Simulation summary

[r2SCAN+rVV10] cubic GeTe (Fm-3m): average volume per atom = 26.2 Å³/atom; vs measured: volume = 27.16 Å³/atom (diffraction)
[r²SCAN] Ti3CO2(010) surface (Fddd): surface energy σ = 1.48 J/m^2
[r2SCAN, quasi-harmonic to first order] Sc2CdN (Cmcm): r2SCAN-calculated average linear thermal expansivity at T = 300 K = 11.04 ppm/°C, r²SCAN mean coefficient of linear thermal expansion (CLTE) between 300 and 1000 K = 12.2 ppm/°C, mode-averaged Grüneisen parameter at 300 K calculated with the r²SCAN functional = 1.49, thermal pressure coefficient αK_T at 300 K calculated with r²SCAN = 3.27 MPa/K
[r²SCAN] wurtz-stannite Li2CdGeO4(010) surface: surface energy σ = 0.53 J/m^2
[HSE06] Y6Pt2C (C2/m): average volume per atom = 24.7 Å³/atom
[PBEsol] NpPd7 (Fm-3m): ρ_calc = 13.09 g/cm3, energy relative to competing phases = 14 meV/atom, N(E_F) = 1.80 per eV per atom
[Boltzmann equation in r2SCAN+U+rVV10] YMoO3 (Pnma) (remark: without scattering by spins): minimum over directions of the lattice thermal conductivity κ_l at 300 K from Boltzmann transport using r2SCAN with a Hubbard U correction = 1.88 W/(m·K), ratio of maximum to minimum directional lattice thermal conductivity at 300 K from the Boltzmann transport equation with r2SCAN+U = 1.31, average lattice thermal conductivity at 300 K from the Boltzmann transport equation with r2SCAN+U = 2.20 W/(m·K), average lattice thermal conductivity at 300 K for a grain size of 20 nm (r2SCAN+U+rVV10) = 1.68 W/(m·K)
[r2SCAN+rVV10] Ca2Mg2CuAs3 (P63/mmc): ρ_calc = 4.00 g/cm3, energy relative to competing phases = 10 meV/atom, cohesive energy of the solid = 3.73 eV per atom
[r²SCAN] VRh2 (Pnma): magnetic moment per atom = 0.00 μB/atom
[r²SCAN] Bi4Ta2O11 (P-1): r2SCAN-BTE κ_l ∥ a at 300 K = 1.45 W/(m·K), κ_lat,b (300 K, BTE, r2SCAN) = 1.91 W/(m·K), κ_L along c at 300 K (r2SCAN-BTE) = 1.30 W/(m·K), cutoff MFP giving half of the total lattice thermal conductivity at 300 K by the BTE with the r2SCAN meta-GGA = 9.5 nm, average lattice thermal conductivity κ_L at 300 K without isotope scattering (Boltzmann transport equation, r2SCAN) = 1.55 W/(m·K), relative weight of four-phonon processes in the scattering of heat-conducting phonons at 300 K (r2SCAN Boltzmann transport) = 15.6 %
[r²SCAN] ZrNiAl (P-62m): formation energy per atom = -0.68 eV per atom
[Boltzmann equation in r2SCAN] Ga2SiS (I-42d): off-diagonal fraction κ_OD/κ_L at 300 K (BTE, r2SCAN) = 2.00 %, ratio of maximum to minimum directional lattice thermal conductivity at 300 K from the Boltzmann transport equation with the r2SCAN functional = 1.04, r2SCAN phonon thermal conductivity κ_ph in the direction of poorest heat conduction at 300 K = 13.0 W/(m·K), average frequency-normalised phonon linewidth at 300 K (Boltzmann transport, r2SCAN) = 1.50 %, average κ_L at 300 K (BTE, r2SCAN) = 13.10 W/(m·K)